Simulation summary

hexagonal Hf$_{3}$Co$_{2}$IrSn$_{3}$ (P$\bar{6}$2m) / r²SCAN / largest atomic moment: 1.24 μB / magnetisation: 0.00 T / size of the spin polarisation at Fermi level: 0.0 % / lead of parallel spins over the best other order: -69 meV per magnetic atom
Sc2Zr3Co13 (P3m1) / r²SCAN / magnetic moment: 0.89 μB/atom
LaMn4Al8 (I4/mmm) / r²SCAN / formation energy: -0.34 eV/atom
tetragonal K$_{2}$GeO$_{2}$F$_{2}$ (I4/mmm) / HSE / calculated band gap: 2.36 eV
tetragonal cesium trichlorochromate(II) (CsCrCl$_{3}$) (I4/mcm) / r2SCAN+U+rVV10 / largest atomic moment: 3.47 μB / magnetisation: 0.36 T / lead of parallel spins over the best other order: 4 meV per magnetic atom [experiment: CsCrCl3 (phase not stated): ordered moment 3.2 μB (for Cr, neutron diffraction)]
CoNiH2 (P4/mmm) / r²SCAN / volume: 6.4 Å³/atom
LiScTiO4 (P1) / r2SCANh / calculated band gap: 3.91 eV
rhombohedral MoP$_{3}$S$_{2}$ (R$\bar{3}$m) / r2SCAN+rVV10 / bulk modulus: 42 GPa
hexagonal CoRh$_{3}$ (P6$_{3}$/mmc) / r²SCAN / magnetic moment: 0.96 μB/atom
tetragonal NiCoO$_{2}$ (P4/mmm) / HSE / calculated least direct gap: 3.99 eV
orthorhombic zirconium(IV) chloride (ZrCl$_{4}$) (Pca2$_{1}$) / r2SCAN+rVV10 / volume: 27.1 Å³/atom [experiment: ZrCl4 (P2/c): volume 27.82 Å³/atom (diffraction)]
Cs3Pd(CN)3 (P-62m) / r²SCAN / formation energy: -0.39 eV/atom
tetragonal BiPd$_{2}$O$_{4}$ (I4$_{1}$/a) / GGA-PBE / magnetic moment: 0.00 μB/atom
rhombohedral Ni$_{3}$Bi$_{2}$Se$_{2}$ (R$\bar{3}$m) / r²SCAN / density: 9.39 g/cm³ / energy above competing phases: 80 meV/atom / cohesive energy: 3.52 eV/atom / states at Fermi level: 0.44 per eV per atom [experiment: Ni3Bi2Se2 (Bi2Ni3S2 type (parkerite), C2/m): density 9.21 g/cm³ (single crystal, X-ray density, X-ray diffraction)]
Sr2PbFeO6 (P21/c) / r2SCAN+rVV10 / density: 6.82 g/cm³ / energy above competing phases: 61 meV/atom / cohesive energy: 5.02 eV/atom
Cs2LiCeBr6 (Fm-3m) / r²SCAN / largest atomic moment: 1.01 μB / magnetisation: 0.03 T / lead of parallel spins over the best other order: 0.0 meV per magnetic atom
Tl2ZnSnSe4 (P42/mcm) / r2SCAN+rVV10 / density: 6.95 g/cm³ / energy above competing phases: 36 meV/atom / cohesive energy: 3.12 eV/atom
tetragonal FeCoPt$_{2}$ (I$\bar{4}$m2) / r2SCAN+rVV10 / density: 15.53 g/cm³ / energy above competing phases: 88 meV/atom / cohesive energy: 5.74 eV/atom / states at Fermi level: 0.60 per eV per atom
orthorhombic Ta$_{3}$BeN (Cmcm), wavelength: 633, thickness: 10 / r2SCAN, from the optical spectrum / plasma energy of the free electrons: 3.55 eV
AcBiTe (Pnma) / r²SCAN / magnetic moment: 0.00 μB/atom
orthorhombic U$_{5}$O$_{13}$ (Pbam) / r2SCAN+U / energy above competing phases: 1 meV/atom
rhombohedral molybdenum sesquioxide (Mo$_{2}$O$_{3}$) (R$\bar{3}$c) / r2SCAN+U / largest atomic moment: 1.70 μB / magnetisation: 0.00 T
TaOCl2 (C2/m) / GGA-PBE / volume: 24.0 Å³/atom
MnCO3·H2O (P21/c), double counting: following, kelvin: 600 / PBEsol+DMFT at 600 K / magnetic ions' share of the states at the poorer edge of the gap by DMFT, taken as 0 if there is no gap or a wide band sets it: 6 % / mean lasting moment of the Mn atoms by DMFT: 4.9 μB